1. ordered GeS0.25Se0.75 in Pmc21: optB88-vdW directionally averaged hole effective mass (harmonic mean) 0.372 m_e
2. selenium in P3121, substitutional I atom (I_{Se}), 1/27 substitution: SCAN theoretical largest energy gap near the Fermi level 0.418 eV, theoretical energy gap between occupied and unoccupied states 0.000 eV; vs expt.: undoped Se (P3121): band gap = 1.74 eV
3. w-BN in P63mc, (11-20) surface, 6.4 Å film: HSE06@PBE theoretical smallest valence-to-conduction band gap at the same k-point 5.517 eV; vs expt.: BN (hexagonal (layered), P63/mmc): smallest direct gap = 6.42 eV (film, 300 K, photocurrent excitation spectroscopy)
4. VWSi4 in C2/m, (100) surface, 15.7 Å film: optB86b-vdW D(E) averaged from about 0.2 eV below to about 0.2 eV above EF 0.578 states/eV per atom
5. tantalum pentoxide, (010)-cut slab, slab thickness of about 13 Å: DFT (PBEsol) a 3.845 angstrom, lattice constant b 3.863 angstrom, average nearest-neighbor distance 1.929 angstrom, vertical distance between the top and bottom atoms 11.02 angstrom
6. HfGeO4 in I41/a, neutral Hf vacancy, 24-atom cell: HSE06@PBE theoretical largest energy gap near the Fermi level 5.776 eV, theoretical energy gap between occupied and unoccupied states 5.776 eV
7. MgHg2N2 in P-3m1, neutral N vacancy, 35-atom cell, from the pure elements: DFT-LDA (remark: doubtful: it includes the strain energy of another functional's geometry) formation enthalpy -1.84 eV
8. TaNbC2 in R-3m, (11-20) surface, 6.3 Å film: DFT (PBE) work function Φ 4.22 eV